Calculated properties

We ran r2SCAN+rVV10 on zinc-blende CdTe (space group F-43m) and found that its density ρ is 5.75 g cm⁻³, its decomposition energy ΔE_d (compound minus competing phases) is -287 meV/atom and its atomization energy per atom is 2.43 eV/atom. Measurements on it find a density of 5.8 g/cm³ (zinc blende) and a cohesive energy of 2.2 eV per atom. When Pt₂Pb₂Rb₂O₇ (space group #2) is calculated with HSE06, the theoretical energy gap is 2.74 eV. When CdGeP₂ chalcopyrite (temperature: 600, bands: hse06, carriers: electrons, doping: 19) is calculated with strained cells' levels (r2SCAN, without spin-orbit coupling), the electron DP constant is 7.7 eV. When D022 Ga₃Hf (space group #139) is calculated with r2SCAN, the average volume per atom is 16.8 A^3/atom. Experiment gives Ga3Hf (I4/mmm) a volume of 17.01 Å³/atom (diffraction). We ran Boltzmann equation in r2SCAN on Ca₂SiO₄ (space group #74) and found that its r2SCAN coherence fraction κ_C/(κ_P + κ_C) at 300 K is 10.77 %, its max/min LTC anisotropy at 300 K (DFT-r2SCAN + BTE) is 1.51, its κ_lat along the lowest-conductivity axis (T = 300 K, BTE, r²SCAN) is 5.19 W/m·K, its mode-averaged phonon linewidth normalized by frequency at 300 K with the r2SCAN meta-GGA is 1.7 % and its direction-averaged lattice contribution to the thermal conductivity at 300 K from Boltzmann transport theory at the r2SCAN level is 6.26 W/m·K. When CdAg₂O₄ (space group #141) is calculated with r2SCANh, the heat of formation is -0.28 eV/atom. We ran r2SCAN on Ca₂Sb₂O₇ (space group #227) and found that its heat of formation is -2.33 eV/atom. When BaSbO₂Cl (space group #63) is calculated with Boltzmann equation in r2SCAN, the relative coherence contribution to the lattice thermal conductivity at 300 K (BTE, r2SCAN) is 3.57 %, the max/min LTC anisotropy at 300 K (DFT-r2SCAN + BTE) is 4.06, the κ_lat along the lowest-conductivity axis (T = 300 K, BTE, r²SCAN) is 1.80 W/m·K, the r2SCAN BTE mode-averaged phonon linewidth normalized by frequency at 300 K is 2.36 % and the r2SCAN direction-averaged lattice thermal conductivity κ_L at 300 K is 4.04 W/m·K. We ran r2SCAN on the (001) facet of Ni₇ScCa₂P₃ (space group #119) (spin polarisation off) and found that its surface energy γ is 1.09 J/m². We ran r2SCAN with the coupling to phonons on Pd₇Nb (space group #12) (spin-orbit: if heavy) and found that its Sommerfeld coefficient γ (r2SCAN, SOC-corrected where applicable) is 14.57 mJ/(mol K²). We ran PBEsol on the (101) surface of La4Al3O10 (space group I4/mmm) and found that its surface energy γ is 1.44 J/m². We ran r2SCAN on the (210) surface of MgCd3Se4 (space group P-43m) and found that its surface energy γ is 0.49 J/m². We ran DD-RSH-CAM with spin-orbit coupling on Al₅AgSe₈ (space group #111) and found that its theoretical bandgap difference (lowest direct − fundamental, DD-RSH-CAM) is 0.28 eV. We ran r2SCAN+rVV10 on ZrAgRbS₃ (space group #11) and found that its heat of formation is -1.39 eV/atom. When Fe3GaSi2 (space group P6/mmm) (wavelength: 413, thickness: 10) is calculated with r2SCAN, the colour coordinate b* is 6, the C* (CIE L*C*h) is 6, the integrated solar absorptance A_sol of an optically flat surface is 46 %, the light transmittance τ_v of a layer of thickness 10 nm under daylight illumination is 23 %, the spectral bandwidth of optical hyperbolicity is 0.00 eV and the polarization contrast in reflectance at 413 nm is 9 points. We ran r2SCAN+rVV10 on RhSrP (space group #14) and found that its theoretical energy gap is 0.00 eV.